formula  symmetry  case  method  calculated energy band gap [eV]  measured
Li3Ti5Co3Ni2Ge5  C2  -  r2SCAN+rVV10  1.0  -
Ca2ZnSiTe  No. 160  spin-unpolarized  HSE06  0.1  -
barium metaniobate (BaNb2O6)  No. 123  -  r²SCAN  2.0  BaNb2O6 (C2221): band gap = 3.77 eV (powder, diffuse reflectance)
chalcopyrite BeSnN2  -  -  r2SCAN+rVV10  1.7  -